First-principles data

compound, symmetry, method, ratio of bulk modulus to shear modulus, speed of longitudinal sound waves [km/s], transverse sound velocity [km/s], Debye-averaged speed of sound [km/s], Debye temperature [K], theoretical minimum κ_L [W m-1 K-1], observed
Sr5MnS6, No. 12, r2SCAN+rVV10, 1.66, 5.27, 3.04, 3.38, 342, 0.73, -
NiF2, No. 60, r2SCAN+U, 2.53, 6.08, 3.09, 3.47, 465, 1.4, "NiF2 (P42/mnm): Debye temperature = 459 K (single crystal, from elastic constants); NiF2 (rutile, P42/mnm): longitudinal speed of sound = 6.147 km/s (300 K, isotropic Hill average from single-crystal elastic constants, ultrasonic pulse), transverse speed of sound = 3.088 km/s (300 K, isotropic Hill average from single-crystal elastic constants, ultrasonic pulse)"